{"compound": "NbZrTa2Si8", "space_group": "Amm2, no. 38", "method": "MACE-MPA-0 (machine-learned potential)", "formation energy per atom [eV atom⁻¹]": -0.44}
{"compound": "CaEu2Ga3Si3", "space_group": "P63/mmc, no. 194", "method": "PBE+U", "largest on-site spin moment [μ_B]": 6.720}
{"compound": "Ag2Pb2Ni3O6", "space_group": "P-31m, no. 162", "method": "PBE+U", "cell parameter a [Å]": 6.163, "c-axis length [Å]": 6.125}
{"compound": "La4O3S3", "space_group": "P2/m, no. 10", "system": "at 3 GPa", "method": "PBEsol", "remark": "doubtful", "mh* (harmonic average over directions) [m₀]": 0.623}
{"compound": "TaSi3C2Ge2", "space_group": "Cmm2, no. 35", "method": "PET-MAD-S 1.6 (machine-learned potential)", "formation energy per atom [eV atom⁻¹]": 0.27}
{"compound": "BN", "system": "nanosheet, +0.75% biaxial strain in its plane", "method": "MS2", "valence band maximum below the vacuum level [eV]": 5.92}
{"compound": "WC-type MoN", "space_group": "P-6m2", "method": "PBEsol", "volume [Å^3/atom]": 9.9, "lab value": "MoN (P63mc): volume 10.01 Å³/atom (diffraction)"}
{"compound": "PtSeTe", "space_group": "P3m1, no. 156", "system": "at 1.5 GPa", "method": "PBE+D3(BJ)", "lowest optical phonon frequency at Γ (imaginary shown as negative) [cm^-1]": 125.3}
{"compound": "Ga2TeSe", "space_group": "P-6m2, no. 187", "system": "-3% uniaxial strain along [1-100], other dimensions held", "method": "PBE+D3(BJ)", "theoretical Eg [eV]": 0.37, "lab value": "GaTe0.5Se0.5 (alloy, monoclinic, C2/m): band gap 1.8 eV (nanostructure, photoluminescence)"}
{"compound": "ScRuGe2", "space_group": "Fm-3m, no. 225", "method": "revPBE", "formation energy per atom [eV atom⁻¹]": -0.36}
{"compound": "TiNiTe4", "space_group": "P2/m, no. 10", "method": "MACE-MPA-0 (machine-learned potential)", "volume [Å^3/atom]": 26.0}
{"compound": "SnSiO4", "space_group": "Pnc2, no. 30", "method": "HSE06@PBE", "theoretical Eg [eV]": 4.42}
{"compound": "VSi3", "space_group": "Pm-3n, no. 223", "system": "on the lattice of VGe3", "method": "PBEsol", "⟨dNN⟩ [Å]": 2.584, "average distance from the Si site to its 14 nearest neighbors [Å]": 2.916}
{"compound": "MnTa2NbO8", "space_group": "Imm2, no. 44", "method": "HSE06", "remark": "not the ground state", "magnetization M [μ_B/atom]": 0.33}
{"compound": "K2TaNbO6", "space_group": "C2, no. 5", "method": "r2SCAN", "average distance from the K site to its 7 nearest neighbors [Å]": 2.717}
{"compound": "Ti5SiN8", "space_group": "F-43m, no. 216", "method": "PBE", "volume [Å^3/atom]": 10.5}